DFT results

| crystal | symmetry | case | theory | remark | result | experiment |
|---|---|---|---|---|---|---|
| MgZrTiO5 | Cmc21 | - | r2SCAN | - | highest phonon frequency at q = 0 for the cell used in the calculation 755.4 cm-1; mixing enthalpy with respect to Cmcm MgTi2O5 and Cmcm MgZr2O5 15.05 meV per atom | - |
| orthorhombic SnRhAgS4 | Imma | - | PET-OMAD-S (machine-learned potential) | without LO-TO splitting | highest Γ-point phonon frequency 373 cm-1 | - |
| CdHg2ZnS4 | Cm | -1.5% uniaxial strain along [100] | r2SCAN | - | strain energy per atom 1.197 meV per atom; uniaxial tensile stress (negative in compression) -1.051 GPa | - |
| trigonal Zr3SSe5 | P3m1 | - | r²SCAN+D3(BJ) | - | theoretical density 5.160 g/cm3; average distance from each atom to its closest neighbor 2.661 angstrom; unit-cell edge length a 3.766 angstrom; lattice parameter c 18.35 angstrom; average of the 6 shortest interatomic distances from the Zr site 2.668 angstrom | - |
| tetragonal Al2RuTiSc2 | I4mm | - | PBEsol | - | K0 114 GPa | - |
| orthorhombic Ru2MoNb3 | Cmmm | - | r2SCAN | - | ρ(300 K) 29.8 μΩ-cm | - |
| cubic Li2Ca | Fd-3m | - | LDA | - | DOS near EF (about ±0.2 eV) 0.854 states/eV per atom | - |
| Lu2MnCo2 | Immm | - | PBEsol | - | formation enthalpy -0.19 eV/atom | - |
| Hf2TiTe6 | P-3m1 | +2% biaxial strain in the (0001) plane | HSE12s+SOC | - | DOS near EF (about ±0.2 eV) 0.201 states/eV per atom | - |
| rhombohedral GaBP2 | R3m | - | PBEsol+D3 | doubtful: it includes the strain energy of another functional's geometry | formation enthalpy -0.19 eV/atom | - |
| orthorhombic PdNb2Si2 | Immm | -1.5% uniaxial strain along [100] | HSE06 | - | cell volume per atom 15.0 A^3/atom | - |
| rhombohedral TaHf2C2 | R-3m | - | optB88-vdW | - | DOS near EF (about ±0.2 eV) 0.699 states/eV per atom | - |
| cubic GaSc3O | Pm-3m | - | r²SCAN-L | - | calculated band gap 0.00 eV | - |
| In4GaAs4Sb | R3m | - | PBEsol | - | cell volume per atom 28.3 A^3/atom | - |
| hexagonal HfS | P6_3/mmc | on the lattice of TiS | PET-OMat-S (machine-learned potential) | without LO-TO splitting | highest Γ-point phonon frequency 450 cm-1 | - |
| orthorhombic Pt3V | Fmmm | - | PET-OMat-S (machine-learned potential) | - | cell volume per atom 14.9 A^3/atom | Pt3V (Pm-3m): volume = 14.49 Å³/atom (diffraction) |
| TlInZnSiTe4 | I222 | +1.5% uniaxial strain along [100] | BEEF-vdW | without LO-TO splitting | highest Γ-point phonon frequency 329 cm-1 | - |
| rhombohedral Al4CuRh | R-3m | - | PBEsol | - | K0 114 GPa | - |
| NaAg4Cl5 | I4/mmm | -0.75% uniaxial strain along [001] | GFN1-xTB (tight binding) | - | cell volume per atom 21.1 A^3/atom | - |
| Mg4Te3S | Cm | - | PET-OMAD-S (machine-learned potential) | - | cell volume per atom 30.2 A^3/atom | - |
| cubic RhRb3H6 | Fm-3m | -2.4% uniaxial strain along [110], other dimensions held | WC | - | strain energy per atom 1.363 meV per atom; uniaxial tensile stress (negative in compression) -1.146 GPa | - |
| ZrNi6Al | P4/mmm | -3% biaxial strain in the (110) plane | r2SCAN | - | unit-cell edge length a 3.664 angstrom; lattice parameter c 6.860 angstrom; theoretical density 8.495 g/cm3; average distance from each atom to its closest neighbor 2.453 angstrom; shortest Ni nearest-neighbour distance 2.433 angstrom; longest Ni–neighbour distance in the first coordination sphere 2.667 angstrom | - |
| tetragonal Au3Ta2 | P4/nmm | - | BEEF-vdW | - | formation enthalpy 0.06 eV/atom | - |
| tetragonal AlHg2CuTe4 | I-4 | - | PET-MAD-S 1.6 (machine-learned potential) | - | formation enthalpy -0.32 eV/atom | - |
| Ca2IrCdC | P4/mmm | - | HSE06 | without LO-TO splitting | highest Γ-point phonon frequency 727 cm-1 | - |
| tetragonal ScLiFr2Br2Cl4 | I4/mmm | - | PET-MAD-S 1.6 (machine-learned potential) | - | K0 24 GPa | - |
| SrZrAu2 | P4/mmm | - | r2SCAN | - | lowest zone-centre optic mode frequency (negative when imaginary) 60.90 cm-1 | - |
| MgZnO2 | P4/mmm | +1% uniaxial strain along [110] | r²SCANh | - | calculated band gap 3.19 eV | MgZnO2 (alloy, P63mc): band gap = 4.5 eV (film) |
| trigonal SnLaRbBr6 | P312 | -1% biaxial strain in the (11-20) plane | r2SCAN | - | unit-cell edge length a 7.705 angstrom; lattice parameter c 7.181 angstrom; theoretical density 3.660 g/cm3; average distance from each atom to its closest neighbor 3.010 angstrom; shortest Sn nearest-neighbour distance 2.967 angstrom; longest Sn–neighbour distance in the first coordination sphere 2.994 angstrom | - |
| tetragonal Au2Nb3 | I4/mmm | - | r2SCAN | without LO-TO splitting | highest Γ-point phonon frequency 247 cm-1 | - |
| rhombohedral In2Mg2O5 | R3m | +3% uniaxial strain along [0001], other dimensions held | PBEsol | - | calculated minimum direct band gap 1.565 eV | - |
| tetragonal CrWZr4 | P4/mmm | on the lattice of Ta4WCr | r2SCAN | - | DOS near EF (about ±0.2 eV) 1.128 states/eV per atom; spin polarisation near the Fermi level -10.73 %; maximum local spin moment 1.565 Bohr magnetons | - |